DFT results

compound; space group; system; method; remark; volume per atom [Å3/atom]; experiment
Ge5Si2C; Cmm2; -; GFN1-xTB (tight binding); -; 20; -
PdSnF6; R-3; +0.75% biaxial strain in the (0001) plane; DFT-PBEsol; doubtful: two programs disagree under PBEsol; 16; -
K2HSI; P21/m; -; r2SCAN+D3(BJ)-ATM; -; 31; -
WNb2Al; P4/mmm; -; WC; -; 17; -
ordered Mg0.4Cd0.6S; Cm; -; PET-OMat-S (machine-learned potential); -; 25; -
zinc-blende ZnSe; -; -0.5% uniaxial strain along [110]; DFT-r2SCAN; -; 23; unstrained ZnSe (F-43m): volume = 22.55 Å³/atom (diffraction)
CdSnO3; P21/m; -1.5% uniaxial strain along [010]; r2SCAN-L; -; 15; -
Pt3TeS3Se2; Cm; -; DFT (LDA); -; 19; -